DFT results

Task: estimate the r2SCAN meta-GGA result for AuBa8Pd2Pt in #10 (remark: metallic, and in good metals electrons carry most of the heat).
Answer: bulk-to-shear modulus ratio 2.42, longitudinal wave velocity 2.47 km s⁻¹, shear wave velocity 1.27 km s⁻¹, average elastic wave velocity vm 1.42 km s⁻¹, T_Debye 119 K and glass limit of κ_lat 0.22 W/(m K)

Task: estimate the r2SCAN meta-GGA result for Nb2Rh3Zn in #123.
Answer: bulk modulus B0 218 GPa

Task: estimate the r2SCAN meta-GGA result for As2Cs3F9 in #164.
Answer: effective mass of holes in the a–b plane 0.79 m0 and c-axis hole effective mass 4.3 m0

Task: estimate the r2SCAN meta-GGA result for As4Ca3Cu2Mg2 in #164.
Answer: effective mass of electrons in the (001) plane 0.36 m0 and electron effective mass along [001] 2.6 m0

When Ga2Te5 (I4/m) is measured, the smallest direct gap is 1.36 eV (film, optical absorption corrected for scattering).
Task: estimate the HSE06 hybrid DFT result for Ga2Te5 in #36.
Answer: computed smallest direct gap 1.34 eV and computed band gap with SOC 1.15 eV

Q: What does r²SCAN+rVV10 give for Ba3ScSe8Y3 in #166?
A: The ε2^inter(0.5 eV) is 7.0, the ε2^inter(0.75 eV) is 2.6, the ε2^inter(1 eV) is 1.4, the ε2^inter(1.25 eV) is 0.47, the ε2^inter(1.5 eV) is 0.37 and the ε2^inter(2 eV) is 0.58.

Q: What does r2SCAN meta-GGA give for Cs2ZnF4 in I4/mmm?
A: The principal EFG component Vzz at the Cs site is 1.79 ×10²¹ V/m², the EFG asymmetry (Cs) is 0.00, the Cs quadrupolar coupling constant CQ (absolute value) is 0.148 MHz, the highest zero-field quadrupole resonance frequency of the Cs nuclei is 0.032 MHz, the principal EFG component Vzz at the Zn site is -5.64 ×10²¹ V/m² and the EFG asymmetry (Zn) is 0.00.

Task: estimate the HSE06 hybrid DFT result for Rb6PoO6 in R-3.
Answer: computed VBM–CBM gap 2.52 eV

Task: estimate the r2SCAN meta-GGA result for OZr4 in #221.
Answer: elastic shear modulus 67.4 GPa, Young's modulus E 173 GPa, Poisson's ratio 0.28, ρ_calc 6.72 g/cm³, bulk modulus (K) 131 GPa and universal elastic anisotropy index 0.37

Q: What does r2SCAN meta-GGA give for Cu2F2SSeSr2 in #99?
A: The effective mass of holes in the a–b plane is 0.78 m0.

Task: estimate the r2SCAN meta-GGA result for CuAu6Zn3 in P21/m.
Answer: ΔEf -0.15 eV atom⁻¹

Q: What does r²SCAN+rVV10 give for As3CTe3Y8 in #166?
A: The principal EFG component Vzz at the Te site is 4.18 ×10²¹ V/m² and the EFG asymmetry (Te) is 0.44.

Task: estimate the r²SCAN+rVV10 shifted to the HSE06 gap result for AgBr8CeH2 in #2.
Answer: principal refractive index at 589 nm (5° from b) 1.84, refractive index at 589 nm in a direction 23° from the a axis 2.25 and refractive index (589 nm, nearly ⊥ ab plane) 2.29

Q: What does r²SCAN+rVV10 give for C10H22N4S2 in #14?
A: The avg. Bader charge (C) is 0.27 e, the avg. Bader charge (H) is 0.09 e, the avg. Bader charge (N) is -1.22 e and the avg. Bader charge (S) is 0.10 e.

In experiments on La2MoO6 (I-42m), the band gap is 3.65 eV (powder, absorption edge from reflection spectrum).
Task: estimate the HSE06 hybrid DFT result for La2MoO6 in #14.
Answer: computed smallest direct gap 3.89 eV and computed band gap with SOC 3.73 eV

Task: estimate the r²SCAN+rVV10 result for AgFe2GaTe4 in #121.
Answer: VB1–VB2 splitting in the spin channel of the VBM 0.69 eV